DFT results

Task: estimate the GGA-PBE result for ordered NaBr0.5Cl0.5 in No. 123.
Answer: electron effective mass 0.36 m_e

In the lab, NbN (P-6m2) shows a volume of 10.44 Å³/atom (diffraction).
Task: estimate the AM05 result for WC-type niobium nitride in No. 187.
Answer: volume 10.6 Å³/atom

Task: estimate the r²SCAN result for wurtzite Si0.5Ge0.5 in No. 186 ((0001) biaxial strain, ε = -1.6%).
Answer: volume 20.7 Å³/atom

In experiments on unstrained ZnS (F-43m), the thermal conductivity is 27 W/(m K) (300 K). In experiments on unstrained ZnS (cubic, F-43m), the thermal conductivity is 0.27 W/(cm K) (300 K). In experiments on unstrained ZnS (wurtzite, P63mc), the thermal conductivity is 27 W/(m K) (in the basal plane).
Task: estimate the PET-OMat-S (machine-learned potential) result for wurtzite zinc sulphide in No. 186 (-2% [0001] uniaxial strain).
Answer: mean lattice thermal conductivity at 300 K 32.84 W/(m K), lattice thermal conductivity across the c axis at 300 K 33.21 W/(m K), lattice thermal conductivity along the c axis at 300 K 32.10 W/(m K) and mean lattice thermal conductivity at 300 K with a single isotope of each element 36.17 W/(m K)

Task: estimate the HSE result for Al2BP3 in I-4m2.
Answer: calculated smallest direct gap 1.790 eV

Task: estimate the LDA result for niobium (Nb) in No. 229.
Answer: density of states within about 0.2 eV of the Fermi level 1.503 states/eV per atom and mean Fermi velocity 5.705 10⁵ m/s

Measurements on Li2AuGa (F-43m) find a = 6.188 Å.
Task: estimate the GGA-PBEsol result for Li2AuGa in No. 216.
Answer: lattice constant a 6.139 Å, density 8.055 g/cm³ and mean distance to the nearest neighbour 2.658 Å

Q: What does GGA-PBEsol give for kotulskite (palladium monotelluride) in No. 194 ((0001) biaxial strain, ε = -0.75%)?
A: The strain normal to the (0001) plane is 0.779 %.